Calculated properties

compound & symmetry & system & experimental value & method & remark & result \\
\hline
Hf$_{2}$ZrW$_{3}$C$_{6}$ & C2/m & neutral missing W atom (VW) (site 2 of 2), 24 atoms/cell & - & PBEsol & - & density of states N(E) averaged over approximately E$_{F}$ ± 0.4 eV 0.266 states/eV per atom \\
WMo2CrN4 & P-6m2 & (11-20) surface, 7.0 Å film & - & HSE06 & - & density of states N(E) averaged over approximately E$_{F}$ ± 0.2 eV 0.251 states/eV per atom \\
InSnBi & F-43m & (1 1 0) face, 12.9 Å thin film & - & LDA & - & density of states N(E) averaged over approximately E$_{F}$ ± 0.2 eV 0.416 states/eV per atom \\
W$_{3}$Mo$_{5}$N$_{4}$ & Pmm2 & neutral missing Mo atom (VMo) (site 2 of 5), 24 atoms/cell & - & PBEsol & - & density of states N(E) averaged over approximately E$_{F}$ ± 0.4 eV 0.524 states/eV per atom \\
Fe$_{2}$Co$_{5}$Ni$_{2}$Si & P4/mmm & - & - & BEEF-vdW & - & magnetic moment per atom 1.2 μ_B/atom \\
Ru$_{5}$Si$_{3}$ & Pbam & substitutional Co on the Ru site (CoRu) (next to 7 Ru and 6 Si), 1 of 20 replaced & - & r2SCAN-L & doubtful: it includes the strain energy of another functional's geometry & substitution energy E$_{sub}$ -0.1 eV \\
MgCdZn3O5 & Cm & neutral O vacancy (site 4 of 5), 30-atom cell, from the pure elements & - & SevenNet-l3i5+D3(BJ) (machine-learned potential) & - & E$_{f}$ 3.5 eV \\
Hf$_{4}$ZrS$_{8}$Te$_{2}$ & P3m1 & substitutional Se on the S site (SeS) (site 2 of 8), 1 of 24 replaced & - & rev-vdW-DF2 & - & density of states N(E) averaged over approximately E$_{F}$ ± 0.4 eV 0.230 states/eV per atom \\
LaY5Al4 & P4/mmm & (101) surface, 10.5 Å film & - & PBEsol & - & work function φ 3.5 eV \\
Ti$_{4}$WRu$_{3}$ & P4/mmm & substitutional Ta on the Ti site (TaTi) (8-fold site), 1 of 16 replaced & - & PBEsol+DMFT & - & largest long-lived d-shell local moment in the paramagnetic state 0.083 μ_B; max. instantaneous d moment 1.579 μ_B \\
MgLa$_{2}$HfO$_{6}$ & P2$_{1}$/c & substitutional N on the O site (NO) (site 3 of 3), 8.33% N-doped & - & PBEsol+SOC & - & cell spin magnetic moment 0.999 μ_B; maximum spin magnetic moment on a single atom 0.490 μ_B; largest absolute orbital contribution to an atom's magnetic moment 0.010 μ_B \\
L12 TiPt$_{3}$ & Pm-3m & substitutional Pb on the Ti site (PbTi), 1 of 8 replaced & - & HSE06 & - & substitution energy E$_{sub}$ 3.0 eV \\
Ir9FeSn8 & C2/m & close pair & - & PBEsol & - & density of states N(E) averaged over approximately E$_{F}$ ± 0.4 eV 0.517 states/eV per atom; spin polarisation in the vicinity of the Fermi level -3.43 %; cell spin magnetic moment 7.238 μ_B; maximum spin magnetic moment on a single atom 3.005 μ_B; energy of the pair relative to the two isolated defects -0.142 eV \\
Mn$_{3}$Fe$_{4}$ & C2/m & - & - & PBEsol & - & density of states N(E) averaged over approximately E$_{F}$ ± 0.2 eV 1.313 states/eV per atom; spin polarisation in the vicinity of the Fermi level 46.95 %; maximum spin magnetic moment on a single atom 2.084 μ_B \\
GaAl$_{3}$P$_{2}$As$_{2}$ & P3m1 & (11-20) face, 9.8 Å thin film & - & PBEsol+D3 & - & ionization potential 5.5 eV \\
MnFe2Si & Fm-3m & - & a = 5.664 Å (L2_1 full Heusler, 300 K, powder XRD) & r²SCAN & - & cell length a 5.548 Å \\
Pb$_{4}$CdSTe$_{4}$ & R-3m & - & - & HSE06 & - & theoretical smallest direct gap 1.098 eV \\
ScIrAl$_{2}$ & - & film, in (001) orientation,, thickness t ≈ 14 Å (ordered-cell indices), Tl substitution at the outermost Al sites & - & PBEsol & - & average nearest-neighbor distance ⟨d$_{NN}$⟩ 2.608 Å; thickness t measured between outermost atomic centres 13.94 Å; first-neighbor distance from a substitutional site to the film's host atoms 2.825 Å \\
SrCu$_{2}$Se$_{2}$ & P-3m1 & (11-20) face, 10.3 Å thin film & - & HSE06 & - & electron affinity χ 2.5 eV \\
Ta$_{2}$WMoN$_{4}$ & P2/m & substitutional vanadium on the Ta site (site 2 of 2), 1 of 8 replaced & - & r²SCAN & - & density of states N(E) averaged over approximately E$_{F}$ ± 0.4 eV 0.400 states/eV per atom \\
Li$_{4}$Ca$_{2}$MgSi$_{2}$N$_{6}$ & C2/m & substitutional Bi on the Si site (BiSi), 1 of 4 replaced & - & HSE06 & - & theoretical energy separation between the highest filled and lowest empty states 1.447 eV; cell spin magnetic moment 1 μ_B; maximum spin magnetic moment on a single atom 0.257 μ_B \\
MnNi2Al3 & P4/mmm & (110) surface, 4.0 Å film & - & HSE12 & - & density of states N(E) averaged over approximately E$_{F}$ ± 0.2 eV 0.376 states/eV per atom; spin polarisation in the vicinity of the Fermi level -19.50 %; maximum spin magnetic moment on a single atom 4.078 μ_B \\
ZrW$_{2}$Te$_{6}$ & P-31m & - & - & vdW-DF3-opt2 & - & density of states N(E) averaged over approximately E$_{F}$ ± 0.4 eV 0.565 states/eV per atom \\
In$_{3}$GaP$_{3}$As & P3m1 & neutral missing As atom (VAs), 32-atom supercell, referenced to the pure elements & - & PET-OMat-S (machine-learned potential) & - & E$_{f}$ 1.8 eV \\